DFT results

Within HISS, rock-salt CdS (space group Fm-3m) (-1% biaxial strain in the (110) plane) is found to have a lowest zone-center optical phonon frequency (negative if imaginary) of 126.0 cm-1.

TiTaWCu (space group F-43m) was studied in SCAN+rVV10, where its heat of formation equals -0.02 eV per atom.

monoclinic barium strontium lead selenide Ba2SrPbSe4 (space group P2/m) was studied in LDA, where its computed smallest valence-to-conduction band gap at the same k-point equals 2.151 eV.

Within r²SCAN+D4, rhombohedral Ba1 O3 Si1 (space group R-3m) (-4.5% strain along the [1-100] axis, no transverse cell relaxation) is found to have a computed smallest valence-to-conduction band gap at the same k-point of 5.191 eV.

cubic cadmium gallium nitride Cd6Ga2N (space group Fm-3m) was studied in PBEsol (remark: without LO-TO splitting), where its top zone-centre optical mode equals 324 cm-1.

trigonal potassium copper iridium hydride K2CuIrH6 (space group P-3m1) was studied in PBEsol0+SOC, where its cell volume per atom equals 13.6 Å³ per atom.

Within PBEsol, orthorhombic Be2 Cd1 Se2 Te2 Zn1 (space group Pmm2) is found to have a cell volume per atom of 23.4 Å³ per atom.

Within r²SCAN, monoclinic Cd2 Hg2 S2 Se1 Te1 (space group Pm) (+2% strain along the [010] axis, no transverse cell relaxation) (remark: without LO-TO splitting) is found to have a top zone-centre optical mode of 251 cm-1.

rhombohedral strontium zinc germanide Sr2Zn3Ge (space group R-3m) was studied in SevenNet-l3i5 (machine-learned potential) (remark: doubtful: it relaxed to a cell whose proportions differ from the given one's by over 8%), where its lowest zone-center optical phonon frequency (negative if imaginary) equals -41.12 cm-1.

Within PET-MAD-S 1.6 (machine-learned potential), Cr3Si-type Mo3Sn is found to have a cell volume per atom of 16.5 Å³ per atom.

Within r²SCAN+rVV10, tetragonal intermetallic Pt3Cu (space group I4/mmm) is found to have a cell volume per atom of 14.3 Å³ per atom.

graphite (C) (space group P63/mmc) (+2% uniaxial strain along [1-100]) was studied in r²SCAN+rVV10, where its cell volume per atom equals 8.9 Å³ per atom. When unstrained C (P63/mmc) is measured, the volume is 8.82 Å³/atom (diffraction).

Within r²SCAN, cubic Li2 Po1 (space group Fm-3m) is found to have a unit-cell parameter a of 6.708 angstrom, a D_calc of 4.904 g/cm³, a nearest-neighbor distance averaged over all atoms of 2.905 angstrom and a mean nearest-neighbour (NN) distance of polonium for a coordination number of 8 of 2.905 angstrom.

Within PBEsol, orthorhombic intermetallic Zr2Nb2AlGa (space group Cmcm) is found to have a heat of formation of -0.38 eV per atom.

rhombohedral scandium indium sulfide Sc2InS (space group R-3m) was studied in PET-OMat-S (machine-learned potential), where its heat of formation equals -1.16 eV per atom.

tetragonal Cu1 F1 Se1 Sr1 (space group P4/nmm) (+2% strain along the [110] axis, no transverse cell relaxation) was studied in PET-OMAD-S (machine-learned potential), where its lowest zone-center optical phonon frequency (negative if imaginary) equals 40.88 cm-1.